Computed values

| formula | space group | case | functional | remark | mean atomic volume [Å3/atom] | measured |
|---|---|---|---|---|---|---|
| HfTiSi4 | F222 | +2.4% biaxial strain in the (001) plane | PBEsol | - | 15.4 | - |
| hexagonal Fe5Si | P-62m | +0.5% biaxial strain in the (0001) plane | MACE-MPA-0 (machine-learned potential) | - | 11.5 | - |
| rhombohedral CuMoF6 | R-3 | - | r2SCAN | - | 12.7 | - |
| MgPb2Sn2Te5 | R3m | - | r2SCAN | - | 32.2 | - |
| orthorhombic Mg3OSe2 | Immm | - | SevenNet-l3i5 (machine-learned potential) | - | 17.0 | - |
| Cd2Zn4S5Te | P3 | -4.5% biaxial strain in the (0001) plane | Stillinger-Weber (force field) | - | 21.5 | - |
| rhombohedral In4NSb3 | R3m | at 1.5 GPa | MACE-MPA-0 (machine-learned potential) | - | 29.6 | - |
| tetragonal ZrPdCuIn | P4/nmm | - | PET-OMAD-S (machine-learned potential) | - | 16.7 | - |
| Y5AgIn4 | P4/mmm | - | r2SCAN | - | 25.9 | - |
| tetragonal Rh3Ag2In | P4/mmm | - | PBEsol | - | 15.5 | - |
| tetragonal Na4TeO5 | I4 | -0.5% biaxial strain in the (110) plane | HSE06 | - | 12.8 | unstrained Na4TeO5 (P-1): volume = 11.88 Å³/atom (diffraction) |
| Ga4AlAs5 | I-4 | - | SCAN | - | 22.8 | - |
| monoclinic In2Se5 | Cc | - | rev-vdW-DF2 | - | 27.6 | - |
| monoclinic Sc6GeC | P2/m | - | MACE-MPA-0 (machine-learned potential) | - | 22.0 | - |
| Ti6IrBi | Pm-3 | at 6 GPa | r2SCAN+SOC | - | 16.3 | - |
| trigonal HfTiVS6 | P312 | - | vdW-DF-C09 | - | 18.7 | - |
| hexagonal SrAg4Zn | P-6m2 | +2% biaxial strain in the (0001) plane | optB88-vdW | - | 22.3 | - |
| Mg6SnAl | P4/mmm | - | vdW-DF2 | - | 22.7 | - |
| tetragonal CrCo6Sn | P4/mmm | - | rVV10 | doubtful | 12.0 | - |
| tetragonal Cd2GeS4 | I-42m | - | PBEsol | - | 24.4 | - |
| SeO3 | Cmcm | at 1 GPa | LDA | doubtful: it relaxed to a cell whose proportions differ from the given one's by over 8% | 14.8 | SeO3 (P-421c) at ambient pressure: volume = 15.32 Å³/atom (diffraction) |
| rhombohedral Mn2S3 | R-3c | at 6 GPa | PBEsol | - | 13.7 | - |
| monoclinic In2Ti2O7 | C2/m | +2% biaxial strain in the (001) plane | PBEsol | - | 13.9 | - |
| bismuthinite (Bi2S3) | Pnma | - | rev-vdW-DF2 | - | 25.0 | volume = 24.91 Å³/atom (diffraction) |
| rhombohedral Mg2GaAl3O8 | R3m | -1.2% biaxial strain in the (10-10) plane | SevenNet-l3i5 (machine-learned potential) | - | 9.8 | - |
| NaCl-type NpS | - | - | PBEsol | - | 19.6 | - |
| orthorhombic ordered InAs0.5P0.5 | Pmc2_1 | - | PBEsol | - | 26.8 | - |
| Hf3Mn2Pd | P4/mmm | -2% biaxial strain in the (110) plane | SevenNet-0 (machine-learned potential) | - | 16.3 | - |
| tetragonal Mn2CoAl3 | P4/mmm | - | PBEsol | - | 12.2 | - |
| simple cubic P | - | at 2.5 GPa | rVV10 | - | 14.9 | P (Cmce) at ambient pressure: volume = 19.03 Å³/atom (293 K, diffraction) |
| pyrochlore PbSnO3 | - | at 2 GPa | HSE06 | - | 14.7 | PbSnO3 (Fd-3m) at ambient pressure: volume = 15.39 Å³/atom (diffraction) |
| Pd2InSn | P4/mmm | - | MACE-MPA-0 (machine-learned potential) | - | 19.1 | - |